Computed values

rhombohedral CaHfO3 (calcium hafnate) (space group No. 161) was studied in HSE06, where its calculated band-gap energy equals 6.41 eV. orthorhombic Pb2Bi2O7 (space group No. 46) was studied in r²SCAN, where its calculated band-gap energy equals 0.86 eV. Within HSE06, AgAs2 (space group Pca21) is found to have a calculated band-gap energy of 1.03 eV. Al4As2S3 (space group Cc) was studied in r2SCAN+rVV10, where its calculated band-gap energy equals 2.39 eV. triclinic CuSiF6 (copper(II) hexafluorosilicate) (space group No. 2) was studied in r2SCAN+U, where its calculated band-gap energy equals 2.90 eV. orthorhombic Ag3Br (space group No. 51) was studied in rev-vdW-DF2, where its calculated band-gap energy equals 0.00 eV. Within HSE06, cubic CdSeS (space group No. 198) is found to have a calculated band-gap energy of 1.82 eV. TaNiPt2 (space group I4/mmm) was studied in r²SCAN, where its calculated band-gap energy equals 0.00 eV. Within r²SCAN, orthorhombic K2GeTe4 (space group No. 62) is found to have a calculated band-gap energy of 0.63 eV. Within HSE06, rhombohedral LiIrSe2 (space group No. 166) is found to have a calculated band-gap energy of 1.72 eV. Within HSE06+D3, orthorhombic SbCl2F (space group No. 62) is found to have a calculated band-gap energy of 4.53 eV. magnesium metasilicate post-perovskite (space group No. 63) was studied in DD-RSH-CAM, where its calculated band-gap energy equals 8.86 eV. In the lab, MgSiO3 (enstatite, Pbca) shows a band gap of 8.8 eV (300 K, normal-incidence specular reflectance). Within HSE06, cubic Th3N4 (thorium(IV) nitride) (space group No. 220) is found to have a calculated band-gap energy of 2.73 eV. As measured, Th3N4 (R-3m) has a band gap of 1.7 eV. orthorhombic Ni3B (trinickel boride) (space group No. 62) was studied in r²SCAN, where its calculated band-gap energy equals 0.00 eV. Experimentally, it has a band gap of 0 eV (a metal, no gap). half-Heusler yttrium palladium bismuthide was studied in HSE06, where its calculated band-gap energy equals 0.31 eV. As measured, it has a band gap of 0.1 eV (4.6 K, scanning tunnelling spectroscopy). Lu2Sc3O7 (space group C2/m) was studied in r²SCAN, where its calculated band-gap energy equals 0.00 eV.